With r2SCAN, we obtain for Y12Pd2In3 (I4/mmm) a formation energy of -0.46 eV per atom.

With r2SCAN, we obtain for LiNbO3 (Fmm2) a formation energy of -2.64 eV per atom. In experiments on LiNbO3 (rhombohedral, R3c), the formation enthalpy is -1342 kJ/mol (powder, 298 K, oxide melt solution calorimetry with thermochemical cycle).

With r2SCAN+rVV10, we obtain for BaPt2O4 (C2/m) a density of 8.91 g/cm³ and a cohesive energy of 5.05 eV/atom.

Calculations on ZnWO3(TeO3) (P3) with r2SCAN yield a net magnetic moment of 0.00 μB per atom.

With r2SCAN+U, we obtain for Cu4Fe5O9 (Pm) a density of 5.51 g/cm³ and an energy above competing phases of 47 meV/atom.

Calculations on γ-NaFeO2 with r2SCAN+U yield a density of 3.31 g/cm³ and an energy above competing phases of 10 meV/atom. As measured, NaFeO2 (phase not stated) has a density of 4.05 g/cm³.

With r2SCAN+rVV10, we obtain for Ba4PbTe4S (R3m) a net magnetic moment of 0.00 μB per atom.

With r2SCAN, we obtain for Ba2GaSi3 (P6/mmm) a volume of 25.8 Å³ per atom.

Calculations on T2-MgAl2C2 with r2SCAN+rVV10 yield a volume of 11.3 Å³ per atom. Experiment gives it a volume of 11.49 Å³/atom (298 K, diffraction).

Calculations on ScFe2Si2 (I4/mmm) with PBE yield a volume of 14.0 Å³ per atom. Experiment gives ScFe2Si2 (Pbcm) a volume of 13.44 Å³/atom (diffraction).

With the learned potential PET-MAD, at its own relaxed structure and not DFT's, we obtain for CsScGeSe3 (Cmcm) a volume in a learned potential, at its own relaxed structure of 32.04 Å³ per atom, a formation energy in a learned potential, at its own relaxed structures of -1.268 eV per atom and an energy above rivals in a learned potential, at its own relaxed structures of 110 meV per atom.

With r2SCAN, we obtain for Pd13Te5 (I4/m) a formation energy of -0.26 eV per atom.

With HSE06, we obtain for IrSiP (Pmn21) a computed least direct gap of 1.14 eV.

Calculations on Lu2Ni2Zn (Immm) with r2SCAN yield a net magnetic moment of 0.00 μB per atom.

Calculations on Sr3Ni2O5F2 (I4/mmm) with r2SCAN yield a formation energy of -2.52 eV per atom.

Calculations on CsAuICl2 (I4/mmm) with r2SCAN yield a formation energy of -1.09 eV per atom.

Calculations on Sc2O2(SO4) (P-4) with r2SCAN yield a density of 3.50 g/cm³, an energy above competing phases of 63 meV/atom and a cohesive energy of 5.90 eV/atom.

With r2SCAN, we obtain for VMo2N3 (P3m1) a net magnetic moment of 0.00 μB per atom.

Calculations on ThP2O7 (R-3) with r2SCAN+rVV10 yield a computed least direct gap of 6.00 eV.

With PBE, we obtain for Ba3I5Cl (C2/m) a density of 3.93 g/cm³, an energy above competing phases of 17 meV/atom and a cohesive energy of 3.47 eV/atom.

Calculations on TlBiO2I (P4/mmm) with r2SCAN+rVV10 yield a density of 8.83 g/cm³, an energy above competing phases of 14 meV/atom and a cohesive energy of 3.44 eV/atom.

Calculations on Sr3Rh2Si3O12 (Ia-3d) with r2SCAN yield a formation energy of -2.62 eV per atom.

Calculations on BaMnSbF (R-3m) with PBE yield a largest atomic moment of 3.86 μB, a magnetisation of 0.00 T and a lead of parallel spins over the best other order of -309.3 meV per magnetic atom. In experiments on BaMnSbF (tetragonal ZrCuSiAs-type, P4/nmm), the ordered moment is 3.66 μB (for Mn, 4 K, neutron powder diffraction).

With r2SCAN+U, we obtain for NaTlFe2O6 (R3) a net magnetic moment of 0.80 μB per atom.

With r2SCAN, we obtain for CsLaCo2O6 (Fm-3m) a formation energy of -1.59 eV per atom.

With r2SCAN+U, we obtain for Cs2CoAl2O5 (R-3m) a volume of 22.7 Å³ per atom.

Calculations on TaOF3 (I4/m) with HSE06 yield a computed least direct gap of 5.85 eV.

With HSE06, we obtain for CuGaSi2As4 (I-42m) a computed least direct gap of 0.78 eV.

Calculations on Na2[B(OH)4]Cl (P4/nmm) with r2SCAN+rVV10 yield a density of 2.17 g/cm³, an energy above competing phases of -4 meV/atom and a cohesive energy of 4.29 eV/atom. Experimentally, it has a density of 2.08 g/cm³ (teepleite, from X-ray cell).

With r2SCAN, we obtain for Li4Sn (Imma) a largest atomic moment of 0.06 μB, a magnetisation of 0.04 T, a size of the spin polarisation at Fermi level of 6 % and a lead of parallel spins over the best other order of 13 meV per magnetic atom.

Calculations on RbAu5 (P6/mmm) with r2SCAN yield a volume of 22.0 Å³ per atom. Experimentally, it has a volume of 21.30 Å³/atom (diffraction).

With r2SCANh, we obtain for NaMgAlN2 (P2/m) a net magnetic moment of 0.00 μB per atom.